How well do first-principles methods describe LaIrGe3 (I4mm)?

Lattice constant c. Calculations give 10.1 Å with r²SCAN, 10.05 Å with GGA-PBEsol and 10.17 Å with GGA-PBE. Measurements give 10.064 Å (single crystal, 300 K, single-crystal X-ray diffraction).

Debye temperature. Calculations give 301 K with r²SCAN. Experiment gives 303 K (tetragonal BaNiSn3-type, calorimetric, heat capacity) and 250 K (BaNiSn3-type tetragonal, powder, calorimetric, heat capacity).

Band gap. Calculations give 0.00 eV with rSCAN, 0.00 eV with N12, 0.00 eV with GGA-PBEsol, 0.00 eV with WC, 0.00 eV with mBEEF, 0.00 eV with LDA (VWN), 0.00 eV with LDA, 0.00 eV with PBE+rVV10L, 0.00 eV with HSE06, 0.00 eV with r²SCAN, 0.00 eV with r2SCAN+rVV10, 0.00 eV with optB88-vdW, 0.00 eV with revPBE and 0.00 eV with GGA-PBE. Experiment gives 0 eV (a metal, no gap).

Lattice constant a. Calculations give 4.412 Å with GGA-PBEsol, 4.449 Å with r²SCAN and 4.474 Å with GGA-PBE. Measurements give 4.434 Å (single crystal, 300 K, single-crystal X-ray diffraction).